Calculated properties

Q: What does DFT (PBEsol) give for Cl substituting for N (site 2 of 2) in Ti4AlN3 [P63/mmc] (5.56% Cl)?
A: The a is 2.990 angstrom, the c is 23.42 angstrom, the average nearest-neighbor distance at the 6-coordinate dopant site is 2.376 angstrom and the atomic volume change ΔΩ/Ω0 is 2.494 %.

Experimentally, bulk Al2O3 (R-3c) has a band gap of 8.8 eV.
Q: What does DFT (PBE) give for the (100) facet of theta-aluminium oxide [C2/m] (thickness t = 17.4 Å)?
A: The theoretical minimum direct band gap is 4.531 eV.

Q: What does r2SCAN meta-GGA give for Cl substituting for C (site 2 of 3) in ZrTa4C5 [R-3m] (1 in 20)?
A: The substitution energy is 2.36 eV.

As measured, TaN (phase not stated) has a work function of 4.3 eV (film, approximate, gate metal).
Q: What does DFT (PBEsol) give for the (11-20) surface of theta-TaN [P-6m2] (7.3 Å film)?
A: The E_vac − EF is 4.49 eV.

Q: What does MS2 give for tetragonal RuCuAl4 [P4/mmm]?
A: The average DOS within approximately ±0.4 eV of the Fermi level is 0.367 states/eV per atom.

Task: estimate the PET-OMat-S+D3(BJ) (machine-learned potential) result for Sn replacing Ga (SnGa) in trigonal ordered In0.75Ga0.25Se0.75S0.25 [P3m1] (ε_biaxial = -1.6%, strain plane (0001) in the ordered-cell basis, doping level 1/4).
Answer: substitution energy 0.84 eV

Task: estimate the PBEsol+D3 result for a 2D form of monoclinic ZnPS3 [C2/m] (1L).
Answer: hole conductivity effective mass (directional harmonic mean) 0.477 m_0

Task: estimate the DFT (PBE) result for the (010) facet of monoclinic ordered HgS0.5Se0.5 [Cm] (thickness t = 10.6 Å).
Answer: EA 4.67 eV

Task: estimate the DFT (PBE) result for a neutral C monovacancy (VC) in tetragonal CSi9 [I-4m2] (50 atoms/cell).
Answer: average DOS within approximately ±0.4 eV of the Fermi level 0.143 states/eV per atom

Measurements on Ga2AlN3 (alloy, P63mc) find a band gap of 4.09 eV (film, photoluminescence peak).
Task: estimate the HSE06@PBE result for a neutral Ga vacancy in Ga2AlN3 [I-4m2] (30-atom cell).
Answer: theoretical largest eigenvalue gap in the neighborhood of the Fermi level 1.905 eV, theoretical HOMO-LUMO gap 1.075 eV, net spin magnetic moment per cell 3 μ_B and maximum site-projected spin moment 0.233 μ_B

Q: What does PBE+D3(BJ) give for a 2D form of rhombohedral BiSbSeTe2 [R3m] (2-layer-thick film) (remark: doubtful)?
A: The EA is 4.53 eV.

Q: What does PBE+D3(BJ) give for a sheet of alpha-SnO [P4/nmm] (3 layers)?
A: The cleavage energy is 0.58 J m⁻².

Task: estimate the DFT (PBE) result for the (001) facet of orthorhombic TiAl2 [Cmcm] (thickness t = 9.4 Å) (remark: doubtful: it includes the strain energy of another functional's geometry).
Answer: surface energy γ 1.68 J m⁻²

Q: What does DFT (PBE) give for a neutral Si vacancy (site 3 of 10) in GeCSi10 [P1] (36-atom cell)?
A: The average outward relaxation of the first-neighbor shell around the defect is -0.319 angstrom and the greatest distance moved by any host atom is 0.726 angstrom.

In the lab, AlN (P63mc) shows an ionisation energy of 9.5 eV (air-exposed epitaxial film, unchanged after sputter and anneal, synchrotron ARUPS).
Task: estimate the r2SCAN meta-GGA result for the (10-10) surface of wurtzite AlN [P63mc] (5.4 Å film).
Answer: valence band maximum below the vacuum level 5.91 eV

Q: What does PET-OMat-S+D3(BJ) (machine-learned potential) give for HfZrGe2Si2N8 [Pm]?
A: The max. Γ phonon freq. (computed cell) is 950.5 cm⁻¹.

Q: What does WC give for the (10-11) facet of rhombohedral Sc2O3 (scandium(III) oxide) [R-3c] (thickness t = 4.4 Å)?
A: The valence band maximum below the vacuum level is 4.83 eV.

Q: What does rev-vdW-DF2 give for tetragonal Fe2PCl [P4mm]?
A: The mean atomic volume is 16.7 Å³/atom.

Task: estimate the r2SCAN meta-GGA result for the (010) facet of shcherbinaite (vanadia) (thickness t = 11.6 Å).
Answer: ⟨dNN⟩ 1.698 angstrom, extent of the slab's atomic coordinates along the surface normal 10.16 angstrom and shortest interatomic distance 1.590 angstrom

Task: estimate the DFT (PBEsol) result for the (11-20) facet of trigonal ordered In0.5Al0.5As0.5Sb0.5 [P3m1] (thickness t = 4.3 Å).
Answer: theoretical band gap 1.66 eV

Q: What does r2SCAN meta-GGA give for trigonal MgZn5S3Te3 [P31m]?
A: The hole conductivity effective mass (directional harmonic mean) is 0.353 m_0, the max. Γ phonon freq. (computed cell) is 367.8 cm⁻¹ and the mixing enthalpy with respect to P3m1 Mg2STe and P3m1 Zn2STe is 36.72 meV atom⁻¹.

Task: estimate the DFT (PBE) result for a neutral Ni-on-Co antisite in CoPtNi [P3m1] (27-atom cell).
Answer: average DOS within approximately ±0.4 eV of the Fermi level 1.222 states/eV per atom, spin polarisation in the vicinity of the Fermi level -66.49 %, net spin magnetic moment per cell 23.86 μ_B and maximum site-projected spin moment 1.904 μ_B

Task: estimate the SCAN result for the (11-20) facet of rhombohedral ordered Cd0.5Zn0.5O [R3m] (thickness t = 6.9 Å).
Answer: valence band maximum below the vacuum level 5.86 eV

When AlAs (F-43m) is measured, the ionisation energy is 6 eV.
Q: What does HSEsol give for the (110) facet of zinc-blende aluminium arsenide (thickness t = 6.1 Å)?
A: The valence band maximum below the vacuum level is 5.86 eV.